WC gives In1 Li3 [Fm3̄m] a near-Fermi-level density of states (DOS, window half-width ≈ 0.2 eV) of 0.402 states/eV per atom and a mean Fermi velocity ⟨vF⟩ of 8.420 10⁵ m/s. HSE predicts that a free-standing 2D crystal of cadmium dichloride (CdCl₂) has an E_vac − E_CBM of 3.66 eV. GGA-PBEsol predicts that hafnium zirconate (HfZrO₄) [P2₁/m] (-1.5% biaxial strain in the (010) plane) has a calculated minimum vertical band gap of 4.198 eV. r²SCAN gives Al1 In1 N2 [Cm] a lattice parameter a of 12.12 Å, a unit-cell parameter b of 3.306 Å, a unit cell dimension c of 5.783 Å, a crystallographic density Dx of 5.496 g/cm3, an average distance from each atom to its closest neighbor of 1.958 Å and a β (conventional cell) of 117.7 degrees. GGA-PBEsol gives aurous oxide (Au₂O) [Pn3̄m] a G_VRH of 2.42 GPa, a VRH-averaged elastic modulus E of 7.20 GPa, a stiffness matrix element C11 of 123.2 GPa, a stiffness matrix element C12 of 116.9 GPa, a stiffness matrix element C44 of 2.02 GPa and a Poisson's ratio (Voigt–Reuss–Hill average) of 0.490. GGA-PBEsol gives rutile nickelous fluoride [P4₂/mnm] (-1.6% biaxial strain in the (001) plane) (remark: without LO-TO splitting) a maximum zone-center phonon frequency (no LO-TO splitting) of 511 1/cm. GGA-PBE predicts that thortveitite-type cadmium diarsenate has a bulk modulus B of 90 GPa. DFT-LDA gives TiSi5N8 [I-4] (at 9 GPa) an atomic volume of 9.5 Å^3/atom. GGA-PBE gives As2 Co2 Ir1 Ni1 [P6̄2m] (-1% biaxial strain in the (0001) plane) a lattice parameter a of 6.360 Å, a unit cell dimension c of 6.764 Å, a crystallographic density Dx of 10.90 g/cm3, an average distance from each atom to its closest neighbor of 2.374 Å, a distance from cobalt to the closest atom in its first coordination shell of 2.438 Å and a longest Co–X distance (X = first-shell neighbor) of 2.977 Å. GFN1-xTB (tight binding) gives GaAl5P6 [Cm] (+1% biaxial strain in the (100) plane) an atomic volume of 21.8 Å^3/atom. GW (G0W0 from PBE) gives Mg2SiO4 [I4/mmm] a calculated minimum vertical band gap of 6.488 eV. Measurements on Mg2SiO4 (forsterite, Pnma) find a band gap of 8.4 eV (single crystal). MACE-MPA-0 (machine-learned potential) predicts that Au7 Li1 O4 [C2/m] has an atomic volume of 17.3 Å^3/atom. r²SCAN predicts that half-Heusler magnesium silver antimonide has a near-Fermi-level density of states (DOS, window half-width ≈ 0.2 eV) of 0.124 states/eV per atom. LDA (VWN) gives CrSBr [Pmmn] (+1.6% uniaxial strain along [001]) a largest on-site spin moment of 2.777 μ_B. Experimentally, CrSBr (Pmmn) has an ordered moment of 3.09 μB (for Cr, at 1.8 K, by neutron diffraction, on a powder). WC predicts that hafnium(IV) carbide (HfC) [P6₃/mmc] has an atomic volume of 14.6 Å^3/atom. MACE-MPA-0 (machine-learned potential) predicts that Hf1 Rh3 [Pm3̄m] has an atomic volume of 15.5 Å^3/atom. Experimentally, it has a volume of 14.96 Å³/atom (diffraction). r²SCAN gives Fe1 Mn1 Ni1 Pt1 [Pmmm] a net magnetic moment μ of 2.07 μB per atom. PET-OMat-S+D3(BJ) (machine-learned potential) gives Ga5 In1 P6 [Cm] a wavenumber of the lowest-lying optical phonon at the Brillouin zone centre (negative if imaginary) of 49.12 1/cm. PBEsol0 predicts that In1 N6 Sc5 [P2/m] (+1% uniaxial strain along [010]) has a calculated minimum vertical band gap of 2.184 eV. GGA-PBE gives As1 Ga2 P1 [P3m1] an atomic volume of 22.2 Å^3/atom. GW (G0W0 from PBE) predicts that zinc-blende SiGe [F4̄3m] has a calculated energy band gap of 1.05 eV. In experiments on Si0.5Ge0.5 (alloy, amorphous), the optical gap is 1.45 eV (film, hydrogenated a-Si,Ge:H, about 50 at.% Ge, glow discharge, Tauc plot). r2SCAN+D3(BJ) predicts that S1 Se1 Si1 [P3m1] has a calculated minimum vertical band gap of 1.801 eV. PET-OMat-S (machine-learned potential) predicts that Al1 N2 Sc1 [P4/mmm] (+2% biaxial strain in the (110) plane) has an atomic volume of 10.5 Å^3/atom. PET-OMAD-S (machine-learned potential) gives GaAlInB5N8 [Pm] (-2.25% biaxial strain in the (001) plane, other dimensions held) a total energy per atom referenced to zero strain of 15.30 meV atom⁻¹ and a mean in-plane stress (negative in compression) of -14.15 GPa.